DFT results

Within r2SCAN meta-GGA, ZrTi2 (P6/mmm, hexagonal) is found to have a B0 of 96 GPa.
Within DFT (PBEsol), GeRu3O8 (Immm) is found to have an area-weighted mean surface energy from the Wulff construction of 1.38 J m⁻², a proportion of the equilibrium particle surface occupied by the dominant facet type of 23 %, a Wulff shape flatness of 1.408, a degree of elongation of the equilibrium particle shape of 1.04, a particle sphericity from the Wulff construction of 0.92 and a 5 nm particle formation energy of -1.110 eV atom⁻¹.
Within r2SCAN meta-GGA, the (110) surface of TiSn7O16 (Immm, orthorhombic) is found to have a specific surface energy of 1.38 J m⁻².
Within r2SCAN+rVV10, rubidium molybdate (C2/m, monoclinic) is found to have a B0 of 30 GPa.
The (001) surface of AuInTe2 (I-42m) was studied in r2SCAN+rVV10, where its IP equals 5.80 eV.
Within HSE06 hybrid DFT, Pb2Ti3O8 (C2/m) is found to have a calculated bandgap of 3.15 eV.
BaTm2Se4 (Pnma, orthorhombic) was studied in HSE06 hybrid DFT (remark: 4f levels left out), where its calculated smallest valence-to-conduction band separation at the same k-point equals 2.15 eV and its calculated fundamental gap including spin–orbit effects equals 2.04 eV.
SrLa2O4 (Pnma, orthorhombic) was studied in r2SCAN meta-GGA, where its modulus of rigidity (G) equals 43 GPa and its E equals 112 GPa.
Within r2SCAN+rVV10, the (101) surface of Bi2In4Se9 (P2_1/m, monoclinic) is found to have a specific surface energy of 0.33 J m⁻².
LiYI4 (P2/m, monoclinic) was studied in r2SCAN meta-GGA, where its B0 equals 9 GPa.
Within r2SCAN meta-GGA, DyGaAl (P-6m2, hexagonal) is found to have a modulus of rigidity (G) of 60 GPa and an E of 143 GPa.
Within r2SCAN meta-GGA, NaCl-type yttrium monosulfide (spin-restricted) is found to have a volume of 21.1 Å³/atom. Measurements on YS (Fm-3m) find a volume of 20.65 Å³/atom (diffraction).
The (100) surface of rock-salt lanthanum phosphide was studied in RPBE, where its DFT (RPBE) adsorption energy for H* equals 0.469 eV, its CO adsorption energy (RPBE) equals -0.23 eV and its E_ads(H) − E_ads(CO) (RPBE) equals 0.70 eV.
The (12-1) surface of BaCaFeF7 (P21/c) was studied in r2SCAN+U, where its specific surface energy equals 0.45 J m⁻².
Within r2SCAN meta-GGA, the (111) surface of Nb3V (Cmcm, orthorhombic) is found to have a specific surface energy of 2.36 J m⁻².
The (211) surface of Ni2B (I4/mcm) was studied in r2SCAN meta-GGA (remark: on (211), next to Ni), where its dissociation barrier of adsorbed H2S (r2SCAN) equals 0.11 eV and its ETS(H2S dissociation, r²SCAN) equals -0.808 eV.
Sc2ZrN3 (Immm, orthorhombic) was studied in r2SCAN, for its lowest face, where its E_surf equals 1.47 J m⁻² and its workfunction ϕ equals 2.10 eV.
Hf3P2 (Pnma, orthorhombic) was studied in r2SCAN meta-GGA, where its B0 equals 159 GPa.
Within r2SCAN meta-GGA, Hf3ZrN3 (I-43m, cubic) is found to have a formation energy of -1.65 eV atom⁻¹.
The (30-1) surface of Mn5Ga (C2/m) was studied in r2SCAN meta-GGA, where its specific surface energy equals 1.58 J m⁻².
The (100) surface of Ni3Cu4Zn (C2/m, monoclinic) was studied in r2SCAN meta-GGA, where its specific surface energy equals 1.74 J m⁻².
Within r2SCAN meta-GGA, CaNiGe2 (Cmcm, orthorhombic) is found to have a modulus of rigidity (G) of 43 GPa and an E of 110 GPa.
Within HSE06 hybrid DFT, K2Te2O5 (C2/c) is found to have a calculated smallest valence-to-conduction band separation at the same k-point of 3.76 eV and a calculated fundamental gap including spin–orbit effects of 3.58 eV.
DyMn2O6 (P-31m, trigonal) was studied in r2SCAN meta-GGA, where its modulus of rigidity (G) equals 62 GPa and its E equals 166 GPa.
Within the study of doping limits (r2SCAN, against HSE06's band edges), ilmenite-type zinc metatitanate (R-3, rhombohedral) is found to have an n-type pinning energy below the CBM of 0.74 eV and a p-type doping limit relative to the valence band maximum of 2.01 eV.
Within r2SCAN+rVV10, RbYTe2 (P6_3/mmc, hexagonal) is found to have a formation energy of -1.66 eV atom⁻¹.
P2-type sodium cobalt oxide was studied in r2SCAN meta-GGA, where its volume equals 9.3 Å³/atom.
The (001) surface of Zr2GaSb3 (P-4m2) was studied in r2SCAN meta-GGA, where its workfunction equals 4.79 eV.
Within r2SCAN meta-GGA, Sr3CaTi4O12 (Pm, monoclinic) is found to have a crystal density of 4.83 g/cm^3, an E_hull (compound itself excluded from the hull) of 10 meV atom⁻¹ and a crystal binding energy relative to isolated atoms of 6.46 eV atom⁻¹.
ScPt2 (I4_1/amd, tetragonal) was studied in r2SCAN meta-GGA, where its magnetic moment equals 0.00 μB/atom.
CaLaFeMoO6 (Pc) was studied in r2SCANh, where its formation energy equals -2.74 eV atom⁻¹.
CePd3Se4 (Pm-3n, cubic) was studied in r2SCAN+rVV10, where its volume equals 21.6 Å³/atom.